DFT results

compound; symmetry; lab value; theory; shear modulus μ [GPa]; Young modulus [GPa]
AlMgSiP₃; Cm; -; DFT (r2SCAN); 41; 106
BiTe; P-3m1; -; r²SCAN+D4; 18; 44
VKCl₆; I4̄; -; r²SCAN+rVV10; 4; 11
LiCdGa3As4; P-43m; -; r²SCAN+rVV10; 36; 91
BaRhSiH; P4/nmm; -; DFT (r2SCAN); 35; 89
Ni₂B (dinickel boride); I4/mcm; -; DFT (r2SCAN); 114; 300
V₂Ti₂O₉; C2/c; -; r²SCAN+U; 86; 219
Nb₂Ti₃HfSb₂; Pmm2; -; DFT (PBEsol); 32; 88
MgNb6O16; P1; -; DFT (PBEsol); 70; 185
Gd₂W₃O₁₂ (gadolinium tungstate); Pbcn; -; DFT (r2SCAN); 15; 40
ZrTiO₄ (zirconium titanate); I4₁/amd; ZrTiO4 (alloy, Pbcn): Young's modulus 161 GPa (impulse excitation on ceramics of several porosities); r²SCAN+U; 54; 148
PdMgF₆; R3̄; -; DFT-LDA; 33; 79
TiMgB₄; P6/mmm; -; DFT (r2SCAN); 165; 384
Sn₃GaSb₄; Pm3̄m; -; DFT (r2SCAN); 27; 71
CuLi₂Si₂; I4₁/amd; -; DFT (PBEsol); 53; 130
Pd₃NaGe₂; P6/mmm; -; DFT (r2SCAN); 29; 81